SevenNet-l3i5 (machine-learned potential) gives a neutral barium-on-bismuth antisite defect (Ba_Bi) in BaAgBiS3 (#11) (vs. pure elements, 24 atoms/cell) an E_form of -2.83 eV.
r2SCAN+rVV10 gives a (1 1 0)-oriented FePt5Zn4 surface (#123) (4.0 Å thick film) a WF of 4.97 eV.
HSE06 gives a (11-20)-oriented YAlCO surface (#186) (5.1 Å thick film) a calculated E_gap of 1.37 eV.
r2SCAN predicts that a substitutional tin impurity at the silicon site (Sn_Si) in SrAuSi (#187) (1-in-8 replacement) has a unit-cell parameter a of 4.338 Å, a c lattice constant of 4.614 Å, an average bond length at the dopant site (3 nearest neighbors) of 2.709 Å and an atomic volume change ΔΩ/Ω0 of 1.964 %.
PBEsol predicts that Hf5Fe4Al (P4/mmm) has a bulk modulus B of 162 GPa.
r2SCAN predicts that WIr2In (#123) has an atomic volume of 15.8 Å³/atom.
optB86b-vdW predicts that a (0 1 0)-oriented orthorhombic silver indium selenide surface (17.1 Å thick film) has an electron affinity χ of 4.97 eV.
HSE06 gives a (0 1 0)-oriented Tl4InI5 surface (#71) (13.7 Å thick film) a calculated E_gap of 2.86 eV.
PBEsol+DMFT predicts that Ca2MgCoS4 (#25) has a highest long-lived on-site d-electron moment in the paramagnetic (PM) phase of 2.749 Bohr magnetons and a largest unscreened (instantaneous) d-shell local moment of 2.801 Bohr magnetons.
LDA predicts that a (0 0 1)-oriented gallium-III surface (11.2 Å thick film) (remark: doubtful) has a WF of 4.26 eV. In experiments on Ga (Cmce), the work function is 4.2 eV (metallic).
revTPSS predicts that a neutral arsenic-on-phosphorus antisite defect (As_P) (site 2 of 2) in GaAl6P4As3 (#44) (vs. pure elements, 28 atoms/cell) (remark: doubtful: it includes the strain energy of another functional's geometry) has an E_form of 0.29 eV.
HSE06 predicts that Sr substituting for La in LaCuHf2N4 (Cmcm) (1 in 6) (remark: doubtful: it includes the strain energy of another functional's geometry) has an energy of substitution of 2.58 eV.
r2SCAN gives a neutral silicon-on-hafnium antisite defect (Si_Hf) in HfCoSi (#62) (24 atoms per supercell) a density of states N(E) averaged over approximately EF ± 0.4 eV of 0.628 states/eV per atom.
r2SCAN+SOC predicts that NbAu2 (#139) has an atomic volume of 17.3 Å³/atom. In the lab, NbAu2 (P6/mmm) shows a volume of 16.89 Å³/atom (diffraction).
HSE06 predicts that a sheet of CaTlTeI has a calculated largest eigenvalue gap in the neighborhood of the Fermi level of 2.979 eV and a calculated HOMO-LUMO energy gap ΔEHL of 2.979 eV.
r2SCAN gives a neutral Se interstitial in Cd5Zn2S6Se (R3m) (42-atom cell) a calculated largest eigenvalue gap in the neighborhood of the Fermi level of 0.784 eV and a calculated HOMO-LUMO energy gap ΔEHL of 0.784 eV.
PBEsol gives a neutral Sn-on-Si antisite (site 4 of 6) in Sn2Si6C7Ge (Cm) (32-atom cell) a density of states N(E) averaged over approximately EF ± 0.4 eV of 0.082 states/eV per atom.
PBEsol gives a (1 1 0)-oriented MnFe2Ga surface (#225) (4.0 Å thick film) (remark: not the ground state; doubtful: the run may have ended in a false, metastable or unconverged electronic or spin state) a density of states N(E) averaged over approximately EF ± 0.2 eV of 1.389 states/eV per atom, a spin polarization P close to the Fermi level of 11.51 % and a highest spin magnetic moment among all atomic sites of 1.604 Bohr magnetons.
r2SCAN gives neutral interstitial strontium (Sr_i) in SrCa3Zn (#8) (30 atoms per supercell) a density of states N(E) averaged over approximately EF ± 0.4 eV of 1.036 states/eV per atom.
PBEsol gives Si substituting for As in Pt5NiAs (Pmmm) (1 in 4) a density of states N(E) averaged over approximately EF ± 0.4 eV of 1.100 states/eV per atom, a net spin magnetic moment per cell of 0.000 Bohr magnetons and a highest spin magnetic moment among all atomic sites of 0.681 Bohr magnetons.
HSE06 predicts that the (100) surface of BaCaSb (P4/nmm) (4.9 Å film) has a calculated E_gap of 0.00 eV.
HSE06 predicts that a (1 0 0)-oriented SrYSe2F surface (#129) (8.1 Å thick film) has a calculated minimum vertical band gap of 1.618 eV.
PBEsol predicts that a substitutional silicon impurity at the phosphorus site (Si_P) (site 1 of 3) in In3P2As (#1) (1-in-12 replacement) (remark: doubtful) has an energy of substitution of 1.48 eV.
PBEsol predicts that a neutral zirconium-on-gallium antisite defect (Zr_Ga) in ZrGaAl (#62) (vs. pure elements, 24 atoms/cell) has an E_form of 3.08 eV.
r2SCAN+D3(BJ) gives a (0 1 0)-oriented BaO3 surface (#41) (10.7 Å thick film) a surface formation energy of 0.50 J m⁻².
PBEsol predicts that the (001) surface of Co4Ni (Immm) (12.2 Å film) has a density of states N(E) averaged over approximately EF ± 0.2 eV of 1.192 states/eV per atom, a spin polarization P close to the Fermi level of -76.19 % and a highest spin magnetic moment among all atomic sites of 1.805 Bohr magnetons.
optB88-vdW gives hafnium disulfide (HfS2) (#166) a CBM effective mass of 0.44 m₀.
PBEsol predicts that a substitutional lanthanum impurity at the vanadium site (La_V) in scheelite-type lutetium orthovanadate (#88) (12.5% La doping) has a net spin magnetic moment per cell of 2 Bohr magnetons.
SOGGA gives a neutral Ir-on-Cu antisite in Sc2IrCu (P4/mmm) (32-atom cell) a density of states N(E) averaged over approximately EF ± 0.4 eV of 0.568 states/eV per atom.
PBEsol predicts that a substitutional copper impurity at the zinc site (Cu_Zn) in MnNi6Zn (#123) (1-in-4 replacement) has a density of states N(E) averaged over approximately EF ± 0.4 eV of 1.226 states/eV per atom, a spin polarization P close to the Fermi level of -6.87 %, a net spin magnetic moment per cell of 22.22 Bohr magnetons and a highest spin magnetic moment among all atomic sites of 2.969 Bohr magnetons.
HISS gives the (0001) surface of Mg4In3 (P63/m) (13.2 Å film) a calculated E_gap of 0.00 eV.
PET-MAD-S 1.6 (machine-learned potential) gives a substitutional sulfur impurity at the nitrogen site (S_N) in Ti3Ga2N (#213) (1-in-4 replacement) an energy of substitution of 0.64 eV.